Simulation summary

Task: estimate the optB86b-vdW, Reuss's bound, as under hydrostatic pressure result for huntite-type gadolinium iron borate.
Answer: bulk modulus 158 GPa

Q: What does r2SCAN0 give for zincochromite (zinc chromite) (on the r2SCAN+U structure)?
A: The computed least direct gap is 6.11 eV.

Q: What does RPBE give for LaPd₂As₂ (#139)?
A: The lattice constant a is 4.385 Å and the lattice constant c is 10.615 Å.

Q: What does MS2 give for tetragonal bismuth oxybromide (remark: without LO-TO splitting)?
A: The highest zone-center phonon is 475 cm⁻¹.

Q: What does r2SCAN+D3 give for zinc phosphorus trisulfide (Zn₂P₂S₆) (#12)?
A: The volume is 19.6 Å³ per atom.

Q: What does DFT-PBEsol give for tetragonal spinel lithium zinc niobate?
A: The electronic permittivity is 4.61.

In experiments on YFe3 (R-3m), the saturation moment per atom is 1.31 μB.
Task: estimate the DFT-PBE result for YFe₃ (#166).
Answer: magnetic moment 1.36 μB per atom

Experimentally, ZrRh3 (Pm-3m) has a volume of 14.68 Å³/atom (diffraction).
Task: estimate the vdW-DF-cx result for L12 ZrRh3 (Pm-3m).
Answer: volume 15.0 Å³ per atom

When CsYZnSe3 (Cmcm) is measured, a = 4.141, b = 15.815, c = 10.928 Å (153 K, diffraction, on the paper's own axes).
Q: What does B3LYP give for CsYZnSe₃ (#63)?
A: The lattice constant a is 4.244 Å, the lattice constant b is 16.500 Å and the lattice constant c is 11.186 Å.

In experiments on K3Cr2P3S12 (P21/c), the volume is 25.68 Å³/atom (diffraction).
Task: estimate the vdW-DF3-opt2 result for K₃Cr₂P₃S₁₂ (#14) (remark: it relaxed far from the starting structure).
Answer: volume 25.2 Å³ per atom

As measured, InSb (F-43m) has a highest zone-centre phonon of 180 cm⁻¹ (zinc blende, Raman spectroscopy).
Task: estimate the LAK result for indium antimonide (InSb) (remark: without LO-TO splitting).
Answer: highest zone-center phonon 167 cm⁻¹

Task: estimate the optB86b-vdW result for silver tungstate (Ag₂WO₄) (#34).
Answer: volume 13.6 Å³ per atom